Simulation summary

According to DFT-PBEsol, elemental silicon has a volume of 20 Å^3/atom. Experiment gives it a volume of 20.02 Å³/atom (298 K, diffraction).
According to AM05, rock-salt lead monoselenide [Fm-3m, #225] has a volume of 29 Å^3/atom. Experimentally, PbSe (Fm-3m) has a volume of 28.67 Å³/atom (298 K, diffraction).
At the PET-OMAD-S (machine-learned potential) level, zinc-blende GeSi shows a volume of 21 Å^3/atom.
At the DFT-PBE level, palladium shows a volume of 15 Å^3/atom. When it is measured, the volume is 14.75 Å³/atom (diffraction).
At the DFT-r2SCAN level, alpha-cristobalite SiO2 [P41212] shows a volume of 14 Å^3/atom. As measured, it has a volume of 14.40 Å³/atom (338 K, diffraction).
At the optB88-vdW level, MoNa4O8W [F-43m, #216] shows a volume of 14 Å^3/atom.
At the MACE-MPA-0 (machine-learned potential) level, CoMoTi [Ima2, #46] shows a volume of 14 Å^3/atom.
At the DFT-PBE level, PbSiGe6 [Amm2] shows a volume of 26 Å^3/atom.
According to PBE+D3(BJ), Mo2S6Zr [Cm, #8] has a volume of 18 Å^3/atom.
At the PBE+U level, InLi4O6V [Cm, #8] shows a volume of 12 Å^3/atom.
According to PET-MAD-S 1.6 (machine-learned potential), CuTi [P-6m2, #187] has a volume of 14 Å^3/atom. In the lab, CuTi (P4/mmm) shows a volume of 14.08 Å³/atom (diffraction).
At the optB88-vdW level, rhombohedral barium metatitanate shows a volume of 13 Å^3/atom. Measurements on BaTiO3 (R3m) find a volume of 12.84 Å³/atom (diffraction).